We ran r²SCAN on CoP3 [Im-3] and found that its B_0 is 158 GPa. In the lab, it shows a bulk modulus of 152 GPa (skutterudite).
We ran r²SCAN on Lu2O3 [Ia-3] and found that its B_0 is 155 GPa. Experimentally, it has a bulk modulus of 144 GPa (powder, equation of state).
When fluorite-type AuGa2 (single point on the r2SCAN geometry) is calculated with RPA, the B_0 is 88 GPa.
When spinel CdCr2Se4 [Fd-3m] is calculated with r²SCAN, the B_0 is 74 GPa. When it is measured, the bulk modulus is 81 GPa (powder, 300 K, synchrotron XRD in helium).
When scheelite-type PbWO4 [I4_1/a] is calculated with vdW-DF3-opt2, the B_0 is 74 GPa. Experiment gives PbWO4 (I41/a) a bulk modulus of 67 GPa.
We ran r2SCAN0 on gamma-Ni2SiO4 and found that its B_0 is 239 GPa. In the lab, it shows a bulk modulus of 233 GPa (single crystal, single-crystal X-ray compression).
When fcc Pd is calculated with vdW-DF3-opt2, the B_0 is 183 GPa. As measured, it has a bulk modulus of 195 GPa (fcc, 0 K).
We ran HSEsol on CsCl-type CsBr [Pm-3m] and found that its B_0 is 16 GPa. Measurements on it find a bulk modulus of 15.93 GPa (CsCl structure, 293 K, adiabatic, ultrasonic pulse).
When cubic Cs2KMnF6 is calculated with r²SCAN, the B_0 is 39 GPa.
When delafossite CuCrO2 is calculated with vdW-DF3-opt2, Reuss's bound, as under hydrostatic pressure, the B_0 is 133 GPa. In the lab, it shows a bulk modulus of 156 GPa (3-layer polytype, powder, synchrotron XRD in diamond anvil cell).
When rock-salt EuTe [Fm-3m] is calculated with rVV10, the B_0 is 37 GPa. Measurements on it find a bulk modulus of 40 GPa (298 K).
When zinc-blende ZnSe [F-43m] is calculated with B3LYP, the B_0 is 56 GPa. Experimentally, it has a bulk modulus of 62.4 GPa.
When rock-salt NaF [Fm-3m] is calculated with optB88-vdW, the B_0 is 51 GPa. When it is measured, the bulk modulus is 46.4 GPa (300 K, Birch equation fit, diamond anvil X-ray diffraction).
When rhombohedral Bi2Te3 [R-3m] is calculated with r2SCAN+D3, the B_0 is 29 GPa. In the lab, it shows a bulk modulus of 37.4 GPa (at room temperature).
We ran rVV10 on zircon-type ErVO4 and found that its B_0 is 141 GPa. As measured, it has a bulk modulus of 134 GPa (single crystal, single-crystal XRD in helium).
We ran RPBE on hcp Tc and found that its B_0 is 286 GPa. When it is measured, the bulk modulus is 281 GPa (hcp, polycrystal, 298 K).